{"compound": "cubic lithium iodide (LiI)", "space_group": "Fm-3m, no. 225", "system": "at a pressure of 4 GPa", "method": "GGA-PBE", "lattice constant a [Å]": 5.737, "density [g/cm³]": 4.708, "mean distance to the nearest neighbour [Å]": 2.869, "shortest distance from I to its first shell of neighbours [Å]": 2.869, "longest distance from I to its first shell of neighbours [Å]": 2.869, "change in volume [%]": -13.48, "measured": "LiI (NaCl structure, Fm-3m) at ambient pressure: density = 4.061 g/cm³ (298 K, X-ray density, X-ray diffraction); LiI (rock-salt, Fm-3m) at ambient pressure: a = 6.031 Å"}
{"compound": "Zn2SnSiO6", "space_group": "P21/c", "method": "r²SCAN", "lattice constant a [Å]": 5.048, "lattice constant b [Å]": 5.132, "lattice constant c [Å]": 8.941, "density [g/cm³]": 6.454, "mean distance to the nearest neighbour [Å]": 1.868, "β of the conventional cell [°]": 123.9}
{"compound": "monoclinic magnesium tin cadmium sulfide (MgSnCd2S4)", "space_group": "C2/m, no. 12", "system": "at a pressure of 12 GPa", "method": "r²SCAN", "lattice constant a [Å]": 12.26, "lattice constant b [Å]": 3.736, "lattice constant c [Å]": 6.511, "density [g/cm³]": 5.617, "mean distance to the nearest neighbour [Å]": 2.594, "mean distance from the S site to its 6 nearest neighbours [Å]": 2.640}
{"compound": "orthorhombic ordered WS0.5Se1.5", "space_group": "Pmn2_1, no. 31", "system": "-1.5% equibiaxial strain in (001)", "method": "PBE+D3(BJ)", "lattice constant a [Å]": 3.200, "lattice constant b [Å]": 5.538, "lattice constant c [Å]": 12.73, "density [g/cm³]": 9.371, "mean distance to the nearest neighbour [Å]": 2.463, "shortest distance from W to its first shell of neighbours [Å]": 2.398}
{"compound": "trigonal CaBe2CS", "space_group": "P3m1, no. 156", "method": "GGA-PBE", "lattice constant a [Å]": 3.432, "lattice constant c [Å]": 6.351, "density [g/cm³]": 2.619, "mean distance to the nearest neighbour [Å]": 2.032, "shortest distance from Ca to its first shell of neighbours [Å]": 2.486, "longest distance from Ca to its first shell of neighbours [Å]": 2.937}
{"compound": "monoclinic ordered Sc0.75In0.25N", "space_group": "C2/m, no. 12", "system": "+1.5% equibiaxial strain in (001)", "method": "GGA-PBE", "lattice constant a [Å]": 10.84, "lattice constant b [Å]": 3.288, "lattice constant c [Å]": 5.549, "density [g/cm³]": 5.220, "mean distance to the nearest neighbour [Å]": 2.242, "shortest distance from N to its first shell of neighbours [Å]": 2.211}
{"compound": "monoclinic copper germanium sulphide", "system": "+1% equibiaxial strain in (001)", "method": "GGA-PBEsol", "lattice constant a [Å]": 6.448, "lattice constant b [Å]": 11.24, "lattice constant c [Å]": 6.383, "density [g/cm³]": 4.506, "mean distance to the nearest neighbour [Å]": 2.249, "shortest distance from S to its first shell of neighbours [Å]": 2.228, "measured": "Cu2GeS3 (Cc): a = 5.3 Å (on the paper's own axes); unstrained Cu2GeS3 (Cc): density = 4.36 g/cm³"}
{"compound": "monoclinic intermetallic Ni3Sn4", "space_group": "C2/m, no. 12", "system": "+0.5% [010] uniaxial strain", "method": "GGA-PBE", "lattice constant a [Å]": 12.29, "lattice constant b [Å]": 4.119, "lattice constant c [Å]": 5.264, "density [g/cm³]": 8.402, "mean distance to the nearest neighbour [Å]": 2.613, "shortest distance from Ni to its first shell of neighbours [Å]": 2.556, "measured": "Ni3Sn4 (C2/m): a = 12.214, b = 4.06, c = 5.219 Å (diffraction, on the paper's own axes); unstrained Ni3Sn4 (C2/m): density = 8.64 g/cm³"}
{"compound": "Pb2ZrNbO6", "space_group": "P4/mmm", "system": "+3% uniaxial strain along [110]", "method": "GGA-PBEsol", "lattice constant a [Å]": 4.120, "lattice constant c [Å]": 8.148, "density [g/cm³]": 8.348, "mean distance to the nearest neighbour [Å]": 2.192, "shortest distance from Nb to its first shell of neighbours [Å]": 1.978, "longest distance from Nb to its first shell of neighbours [Å]": 2.060}
{"compound": "InGaSe2", "space_group": "P3m1", "system": "-1.5% uniaxial strain along [11-20]", "method": "rev-vdW-DF2", "lattice constant a [Å]": 3.915, "lattice constant c [Å]": 32.94, "density [g/cm³]": 5.255, "mean distance to the nearest neighbour [Å]": 2.568, "shortest distance from In to its first shell of neighbours [Å]": 2.631, "longest distance from In to its first shell of neighbours [Å]": 2.795}
{"compound": "rhombohedral ordered Hf0.4Ti0.6C", "space_group": "R-3m, no. 166", "system": "-0.5% equibiaxial strain in (0001)", "method": "GGA-PBE", "lattice constant a [Å]": 3.150, "lattice constant c [Å]": 38.66, "density [g/cm³]": 8.405, "mean distance to the nearest neighbour [Å]": 2.222, "shortest distance from C to its first shell of neighbours [Å]": 2.197, "longest distance from C to its first shell of neighbours [Å]": 2.278}
{"compound": "willemite-II trisilicon tetranitride", "space_group": "I-43d, no. 220", "system": "-2% [111] uniaxial strain", "method": "GGA-PBEsol", "lattice constant a [Å]": 6.428, "density [g/cm³]": 3.510, "mean distance to the nearest neighbour [Å]": 1.736, "shortest distance from N to its first shell of neighbours [Å]": 1.734, "longest distance from N to its first shell of neighbours [Å]": 1.748, "mean transverse strain [%]": 0.369, "measured": "unstrained Si3N4 (phase not stated): density = 3190 kg/m³ (298 K)"}